Calculated properties

KMg4PAs2 in P4/mmm was studied in HSE06, where its cell volume per atom equals 24.8 Å^3/atom.

Within LDA, RbCuC2 in P42/mmc (remark: doubtful: it relaxed to a cell whose proportions differ from the given one's by over 8%) is found to have a cell volume per atom of 22.0 Å^3/atom. Experiment gives it a volume of 25.13 Å³/atom (diffraction).

Within r2SCAN, SrNi2GaAl in I-4m2 is found to have a cell volume per atom of 17.6 Å^3/atom.

C14H12O8S4 in P-1 ((001) biaxial strain, ε = +1%) was studied in HSE06+D3, where its cell volume per atom equals 11.6 Å^3/atom. Experiment gives unstrained C14H12O8S4 (P-1) a volume of 11.43 Å³/atom (100 K, diffraction).

GeSiC in P-3m1 ((0001) biaxial strain, ε = -1.2%) was studied in GFN1-xTB (tight binding), where its cell volume per atom equals 15.8 Å^3/atom.

C3S8 in P-1 was studied in rVV10, where its cell volume per atom equals 20.4 Å^3/atom. In the lab, C3S8 (P-1) shows a volume of 20.98 Å³/atom (diffraction).

C6HF5O in Cc was studied in LDA, where its cell volume per atom equals 10.1 Å^3/atom. In the lab, it shows a volume of 12.02 Å³/atom (292 K, diffraction).

ordered Ba0.5Sr0.5NiZnGe2 in C222 was studied in PET-OMAD-S (machine-learned potential), where its cell volume per atom equals 18.9 Å^3/atom.

Within PBEsol, TiRu7 in Fm-3m is found to have a cell volume per atom of 13.5 Å^3/atom.

Within r2SCAN, Bi2TeO6 in Cmce ((100) biaxial strain, ε = -3%) is found to have a cell volume per atom of 12.9 Å^3/atom.

Sr3IrO6 in Fm-3m was studied in r2SCAN-L, where its cell volume per atom equals 15.3 Å^3/atom.

Within r2SCAN+rVV10, TiB in Pnma (+3% uniaxial strain along [100]) is found to have a cell volume per atom of 10.7 Å^3/atom. When unstrained TiB (Pnma) is measured, the volume is 10.67 Å³/atom (diffraction).

Within r2SCAN, Ti2Au2C in R-3m is found to have a cell volume per atom of 14.7 Å^3/atom.

Within PET-OMat-S (machine-learned potential), FePt2Ga in I4/mmm (uniaxial strain ε = +2% along [001]) is found to have a cell volume per atom of 14.6 Å^3/atom.

RbMgBiCl6 in P312 (at 3 gigapascals) was studied in r2SCAN, where its cell volume per atom equals 27.7 Å^3/atom.

Within HSE06, Ru3Si2B2 in Cmmm is found to have a cell volume per atom of 10.7 Å^3/atom.